At the GFN1-xTB (tight binding) level, rhombohedral ordered AgCl0.5I0.5 (R-3m) shows a directionally averaged hole effective mass (harmonic mean) of 0.507 mₑ, a Voigt–Reuss–Hill shear modulus of 12.32 GPa, a polycrystalline Young's modulus (Hill) of 34.42 GPa, an elastic stiffness constant C11 of 80.03 GPa and an elastic stiffness constant C12 of 50.97 GPa.
Experiment gives CoSi (P213) a formation enthalpy of -100 kJ/mol (298 K). At the DFT-LDA level, CoSi (P63/mmc) (started as NiAs type) shows an E_form of -0.40 eV per atom.
According to DFT-LDA, tetragonal AgBiCrMoO8 (I-4) has a calculated bandgap of 1.31 eV.
According to GGA-PBE, monoclinic Er9Ho3Mn2Bi4 (Pm) has a length of lattice vector a of 8.249 Å, a lattice constant b of 4.249 Å, a cell length c of 14.29 Å and a ∠(a, c) of the conventional cell of 90.00 deg.
At the PBE+rVV10L level, tetragonal lithium orthoantimonate (Li3SbO4) (I4/mmm) shows a directionally averaged hole effective mass (harmonic mean) of 1.237 mₑ.
At the r²SCAN level, trigonal PtSiCSn (P3m1) shows an average DOS within approximately ±0.2 eV of the Fermi level of 0.314 states/eV per atom.
At the GGA-PBEsol level, rhombohedral Sc2Fe17C3 (R-3m) (under uniaxial strain of -1.2% in the [0001] direction) shows a strain averaged over the two transverse directions of 0.250 %.
In the lab, unstrained CuInO2 (3-layer polytype, R-3m) shows a highest zone-centre phonon of 678 cm⁻¹ (powder, Raman). According to GGA-PBEsol, 2H-copper indium oxide (P63/mmc) ((0001) plane strained biaxially by -3.6%) (remark: without LO-TO splitting) has an ω_max(Γ) of 722 cm^-1.
At the rev-vdW-DF2 level, monoclinic WCr3O12 (Pm) shows a minimum first-shell distance around Cr of 1.575 Å and a first-shell Cr bond distance (max.) of 1.597 Å.
At the GGA-PBE level, monoclinic HfSn3O8 (P2/m) ((001) plane strained biaxially by +2.4%, remaining dimensions unchanged) shows an effective mass of electrons of 0.19 mₑ.
According to r²SCAN, hexagonal HfWN2 (P-6m2) (under uniaxial strain of +3% in the [1-100] direction) has a strain averaged over the two transverse directions of -1.010 %.
At the GGA-PBEsol level, tetragonal Ta2MoC3 (I4/mmm) (under uniaxial strain of -3% in the [100] direction) shows a calculated bandgap of 0.00 eV.
At the r2SCANh level, Sc2BiAlO6 (R3) (+6.75% shear strain between [11-20] and [0001]) shows a calculated bandgap of 3.56 eV.
According to GGA-PBEsol, rhombohedral TaCrCN (R3m) has an average volume per atom of 9.8 Å^3/atom.
According to GGA-PBEsol, trigonal hafnium ditelluride (HfTe2) (P-3m1) has an average DOS within approximately ±0.2 eV of the Fermi level of 0.305 states/eV per atom and an avg. Fermi velocity vF of 5.240 10⁵ m/s.
At the GGA-PBEsol level, monoclinic ordered Hg0.125Zn0.875Te (Pm) ((010) plane strained biaxially by +3%, remaining dimensions unchanged) shows a calculated bandgap of 0.44 eV.
At the GGA-PBEsol level, orthorhombic ScNbSn4 (F222) ((010) plane strained biaxially by +2%) shows an average volume per atom of 21.9 Å^3/atom.
At the SevenNet-l3i5+D3(BJ) (machine-learned potential) level, tetragonal AgSbO2 (P4mm) shows an elastic stiffness constant C11 of 59.46 GPa, an elastic stiffness constant C12 of 96.38 GPa, an elastic stiffness constant C13 of 42.89 GPa, an elastic stiffness constant C33 of 91.24 GPa and an elastic stiffness constant C44 of 6.78 GPa.
As measured, unstrained YNbO4 (C2/c) has an optical gap of 4.3 eV (luminescence excitation spectrum). According to HSE06@PBE, monoclinic yttrium niobate (YNbO4) (P2/c) ((010) plane strained biaxially by -0.75%) has a calculated bandgap of 5.37 eV.
According to r²SCAN, monoclinic ZrTiN2O (Cc) ((001) plane strained biaxially by -3%, remaining dimensions unchanged) has a calculated bandgap of 1.95 eV.
According to GGA-PBE, tetragonal TiNiCu (I4mm) has an average DOS within approximately ±0.2 eV of the Fermi level of 0.459 states/eV per atom and an avg. Fermi velocity vF of 3.617 10⁵ m/s.
At the GGA-PBEsol level, rhombohedral Y2Sc2AlN5 (R3m) shows a length of lattice vector a of 3.231 Å, a cell length c of 39.28 Å, a crystal density of 5.115 g cm⁻³ and a mean nearest-neighbour (NN) spacing of 2.260 Å.
At the rev-vdW-DF2 level, WMo3SeTe7 (P3m1) shows an effective mass of electrons of 0.47 mₑ.
At the PET-MAD-S 1.6 (machine-learned potential) level, tetragonal AuZn2 (I4/mmm) (under uniaxial strain of +1.5% in the [110] direction) (remark: without LO-TO splitting) shows an ω_max(Γ) of 171 cm^-1.
At the PBE+U level, monoclinic GdY3Fe4O12 (Pm) shows a maximum atom-resolved spin moment of 6.840 μB.
According to r²SCAN, rhombohedral YMn2SbO6 (R3) has a maximum atom-resolved spin moment of 4.510 μB.
According to GGA-PBEsol, monoclinic Li2GaAlO4 (C2/m) ((010) plane strained biaxially by +1.5%) has a length of lattice vector a of 9.830 Å, a lattice constant b of 2.843 Å, a cell length c of 5.038 Å, a crystal density of 4.178 g cm⁻³, a mean nearest-neighbour (NN) spacing of 1.991 Å and a minimum first-shell distance around Li of 2.117 Å.
According to r²SCAN, trigonal K2Fe4O7 (P-31m) has a maximum atom-resolved spin moment of 4.050 μB.
According to GGA-PBE, monoclinic InAl2BN4 (Pm) has an average volume per atom of 10.7 Å^3/atom.
At the AM05 level, orthorhombic HfTiZr2S8 (C222) shows an average volume per atom of 21.9 Å^3/atom.
According to GGA-PBE, monoclinic Hf2CN (C2/m) (C2/m ordered phase) has an average DOS within approximately ±0.4 eV of the Fermi level of 0.207 states/eV per atom.
At the PET-OMat-S+D3(BJ) (machine-learned potential) level, thortveitite-type calcium pyroarsenate (C2/m) shows an average volume per atom of 14.7 Å^3/atom.